DFT results

RuCoNi2Al4 (R-3m), -1.6% biaxial strain in the (0001) plane | DFT (PBE) | strain normal to the (0001) plane: 0.956 %
SnSi₃ (P4̄m2, tetragonal), +0.75% uniaxial strain along [110] | DFT (PBE) | lattice constant a: 4.072 Å | lattice constant c: 5.778 Å | density: 3.519 g/cm³ | mean distance to the nearest neighbour: 2.457 Å | shortest distance from Si to its first shell of neighbours: 2.415 Å | longest distance from Si to its first shell of neighbours: 2.584 Å
t-elemental selenium, -1% uniaxial strain along [11-20] | r2SCAN+D3(BJ) | energy relative to the unstrained cell: 0.129 meV/atom | uniaxial stress, positive in tension: -0.115 GPa
Mo4Se5S3 (Cm), -1% uniaxial strain along [010] | r2SCAN+D3(BJ) | lattice constant a: 11.29 Å | lattice constant b: 6.441 Å | lattice constant c: 7.479 Å | density: 6.226 g/cm³ | mean distance to the nearest neighbour: 2.448 Å | shortest distance from Mo to its first shell of neighbours: 2.394 Å
MgCdS₂ (P3m1, trigonal), -3% uniaxial strain along [11-20] | CHGNet 0.3.0 (machine-learned potential) | volume: 25 Å³/atom
Sr₂ScNbO₆ (P4/mmm, tetragonal) | r2SCAN meta-GGA | formation energy: -3.4 eV/atom
Co₃Al₂GeO₈ (Imm2, orthorhombic), -2.25% uniaxial strain along [100] | PET-OMat-S (machine-learned potential) | volume: 10 Å³/atom
La2GaAl2As (Imm2), +2.4% biaxial strain in the (001) plane | DFT (PBE) | density of states within about 0.2 eV of the Fermi level: 0.255 states/eV per atom | energy relative to the unstrained cell: 9.289 meV/atom | mean in-plane stress, positive in tension: 2.450 GPa
Ba₂SnTiO₆ (P4/mmm, tetragonal), -0.5% biaxial strain in the (110) plane | DFT (PBE) | electron effective mass: 0.29 m_e
Mg₂ZrTiO₆ (I4/m, tetragonal) | PBE+U | volume: 12 Å³/atom
AlP (aluminum monophosphide) (R3̄m, rhombohedral), on the lattice of GaP | DFT (PBE) | bulk modulus: 81 GPa [measured: unstrained AlP (F-43m): bulk modulus 95 GPa]
ZrSiO4 (Ima2) | MACE-MPA-0 (machine-learned potential) | formation energy: -3.1 eV/atom [measured: ZrSiO4 (zircon, I41/amd): formation enthalpy -2033.4 kJ/mol, or -3.5125 eV/atom (298 K)]
YSc2InN4 (I-4m2) | DFT (PBE) | bulk modulus: 173 GPa
Sr₂ZnN₂ (I4/mmm, tetragonal) | GW (G₀W₀@PBE) | theoretical smallest direct gap: 1.697 eV
Hf₄TiN₅ (I4/mmm, tetragonal) | r2SCAN meta-GGA | density of states within about 0.2 eV of the Fermi level: 0.332 states/eV per atom
Ag₃Au₅ (I4/mmm, tetragonal), -1% biaxial strain in the (110) plane | SevenNet-l3i5 (machine-learned potential) | energy relative to the unstrained cell: 0.749 meV/atom | mean in-plane stress, positive in tension: -0.704 GPa
MgCdGeSiO6 (R3), +1.5% biaxial strain in the (0001) plane | PET-MAD-S 1.6 (machine-learned potential) | energy relative to the unstrained cell: 6.595 meV/atom | mean in-plane stress, positive in tension: 6.920 GPa
BaCaTi₂O₆ (Fm3̄m, cubic) | DFT (PBEsol) | volume: 12 Å³/atom
YNbO4 (P-4m2), at 4 GPa | mBJ | theoretical band gap: 2.7 eV [measured: YNbO4 (C2/c) at ambient pressure: band gap 4.4 eV (transmittance)]
GaAl5P6 (Cm), -0.8% uniaxial strain along [010] | DFT (PBEsol) | volume: 20 Å³/atom
Mg₂ZnO₃ (C2/m, monoclinic) | DFT (PBEsol) | electron effective mass: 0.29 m_e
YScAlN₃ (Pm, monoclinic) | DFT (PBE) | electron effective mass: 0.35 m_e
Cu₂PbSnTe₄ (I4̄, tetragonal) | MS2 | density of states within about 0.2 eV of the Fermi level: 0.405 states/eV per atom
PbHgSe2 (P3m1) | PET-MAD-S 1.6+D3(BJ) (machine-learned potential) | formation energy: -0.3 eV/atom